Calculated properties

compound & symmetry & case & observed & functional & remark & result \\
\hline
Pd₂NiO₃ & Cccm & - & - & r²SCAN+U & - & maximum local magnetic moment 1.60 μB; net magnetization 0.00 T; energy of the lowest non-ferromagnetic order relative to the ferromagnetic state -13 meV per magnetic atom \\
Zn₂LiGeO₄ & I-42m & - & - & r2SCAN meta-GGA & - & formation energy per atom -1.62 eV/atom \\
ScAgBaTe₃ & Cmcm & temperature: 600, bands: hse06, carriers: electrons, doping: 19 & - & AMSET without the carriers' screening of phonons (r²SCAN's bands fitted to HSE06's, with spin-orbit coupling) & - & AMSET-calculated electron mobility μ_e at 600 K 10 cm²/Vs; AMSET-calculated n-type mobility at 600 K along the axis with the second-highest mobility 5 cm²/Vs; relative contribution of polar optical phonons to electron scattering in the pure crystal at 600 K 100 %; polar optical phonon scattering rate of electrons in the pure crystal at 600 K 259.8 per ps; electron mobility at n = 10¹⁹ cm⁻³ and 600 K (AMSET) 10 cm²/Vs; electrical conductivity at an electron concentration of 10¹⁹ cm⁻³ and 600 K (AMSET) 16 S/cm \\
ScTa2S6 & P-31m & - & - & r²SCAN+rVV10 & - & signed spin polarisation of the current (majority +, minority −) 95 %; root-mean-square Fermi speed ⟨v_F²⟩^(1/2) 1.80 10⁵ m/s; smallest principal value of the plasma frequency tensor 1.22 eV; ρ_0λ 45.1 10⁻¹⁶ Ω m²; ρ_0λ along the optimal transport axis 40.6 10⁻¹⁶ Ω m²; resistivity scaling figure of merit ρ_0 × λ (worst axis) 57.8 10⁻¹⁶ Ω m² \\
beta-SrSi₂ & - & - & formation enthalpy = -120.9 kJ/mol (298 K, Knudsen effusion mass spectrometry and weight loss) & r2SCAN meta-GGA & - & formation energy per atom -0.41 eV/atom \\
Mg2Zn3O8H8Br6 & P-1 & - & - & r²SCAN+rVV10 & - & rigidity modulus 12 GPa; Young modulus 33 GPa \\
NiLiAsO₄ & Imma & - & - & r²SCAN+U & - & total magnetic moment per atom 0.00 Bohr magnetons per atom \\
BaCaIn4As2P2 & P-3m1 & - & - & G0W0 with spin-orbit coupling & - & calculated VBM–CBM gap 0.74 eV \\
SnTi₃ & Pm-3m & - & - & r²SCAN+rVV10 & - & total magnetic moment per atom 0.99 Bohr magnetons per atom \\
Fe₄Mn₅As₂Se₅ (100) surface & C2/m & - & - & r2SCAN meta-GGA & - & surface formation energy 0.37 J m⁻² \\
δ-AlO₂H & Pmn2₁ & - & Al2O3(H2O) (α-Al2O3·H2O): formation enthalpy = -471.8 kcal/mol (298.16 K) & r2SCAN meta-GGA & - & formation energy per atom -2.47 eV/atom \\
AlMgSiP₃ (011) surface & Cm & - & - & r2SCAN meta-GGA & - & surface formation energy 0.96 J m⁻² \\
Ra3Sn & Pnma & - & - & r2SCAN meta-GGA & - & atomic volume 55.3 Å3/atom \\
CoCaGe & P4/nmm & - & - & r2SCAN meta-GGA & - & ρ_calc 4.98 g/cm^3; decomposition energy ΔE_d (compound minus competing phases) 73 meV/atom; crystal binding energy relative to isolated atoms 3.99 eV/atom; electronic density of states at the Fermi level N(E_F) 0.49 per eV per atom \\
ZnPt2O5 & Pmn21 & - & - & HSE06 hybrid DFT & - & calculated minimum vertical gap between the valence and conduction bands 2.14 eV; ρ_calc 10.30 g/cm^3; decomposition energy ΔE_d (compound minus competing phases) 24 meV/atom \\
WIr2B6 & Cmcm & - & - & r2SCAN meta-GGA & - & formation energy per atom -0.23 eV/atom \\
Ge₃OF₄ & P2₁3 & - & - & r²SCAN+rVV10 & - & ρ_calc 4.24 g/cm^3; decomposition energy ΔE_d (compound minus competing phases) 104 meV/atom; crystal binding energy relative to isolated atoms 4.24 eV/atom \\
CoLiK₂H₆ & P-3m1 & - & - & HSE06 hybrid DFT & - & calculated VBM–CBM gap 4.56 eV \\
BaSrTi2O6 & R3m & (11-20) surface & - & r²SCAN+rVV10 & may be polar & surface formation energy 3.84 J m⁻² \\
GaSb₃O₆ & P2₁ & - & - & r²SCAN+rVV10 & - & rigidity modulus 24 GPa; Young modulus 58 GPa \\
TiHfSi₂Te₂ & P4mm & - & - & r²SCAN+D4 & - & atomic volume 21.4 Å3/atom \\
BeSi₆C₆ & C2/m & spin-unpolarized & - & HSE06 hybrid DFT & - & formation energy per atom -0.14 eV/atom \\
spinel MgGa2O4 & Fd-3m & (110) surface & - & r2SCAN meta-GGA & - & surface formation energy 1.67 J m⁻² \\
Zn₂MgSc (111) surface & Fm-3m & - & - & r2SCAN meta-GGA & - & surface formation energy 1.44 J m⁻² \\
LTT NiLa₂O₄ & - & - & - & Boltzmann equation in r²SCAN+U & - & wave-like tunneling fraction of the lattice thermal conductivity at room temperature from the Boltzmann transport equation with r2SCAN+U 25.00 %; r2SCAN+U average phonon linewidth-to-frequency ratio at room temperature 5.0 % \\
Sn₃In₄Hg₂ (109) surface & I4/mmm & - & - & r2SCAN meta-GGA & - & WF 3.96 eV \\
WO3 & P6 & temperature: 300 & - & Boltzmann equation in r²SCAN+U & - & r2SCAN+U BTE lattice thermal conductivity κ_lat at room temperature, averaged over x, y and z 4.13 W/m-K; lattice thermal conductivity along the least conductive direction at room temperature (r2SCAN+U) 2.20 W/m-K; maximum-to-minimum directional phonon thermal conductivity ratio at room temperature from r²SCAN+U 3.6; r2SCAN+U average phonon linewidth-to-frequency ratio at room temperature 2.3 %; wave-like tunneling fraction of the lattice thermal conductivity at room temperature from the Boltzmann transport equation with r2SCAN+U 19.56 % \\
CoNi3 & P63/mmc & - & - & r2SCAN meta-GGA & - & formation energy per atom 0.02 eV/atom \\
BSe & P-3m1 & carriers: electrons & - & PBEsol, with HSE06's band energies & - & mobility of electrons along the most favourable axis, calculated with full matrix elements 500 cm²/Vs; μ_e ⊥ c 500 cm²/Vs; c-axis electron mobility (tetragonal, trigonal or hexagonal) 420 cm²/Vs; weighted electron mobility μ(m*_DOS/m_e)^(3/2) 870 cm²/Vs; momentum relaxation time τ_m of electrons 97 fs; absolute value of the Seebeck coefficient S at n = 10¹⁸ cm⁻³ (n-type, same model) 470 uV/K \\
Mo₂V₂O₁₁ & P-1 & - & - & Meep, on r²SCAN+U with the gap of HSE06 & - & 248 nm extinction ratio as a wire-grid polarizer 45.4 dB; WGP transmittance at 248 nm 40 % \\
Cu2Ag6Zn3Si2 & P4/mmm & - & - & r2SCAN meta-GGA & - & rigidity modulus 31 GPa; Young modulus 86 GPa \\
IrAs₃ & Im-3 & - & volume = 18.97 Å³/atom (diffraction) & r2SCAN meta-GGA & - & atomic volume 19.3 Å3/atom \\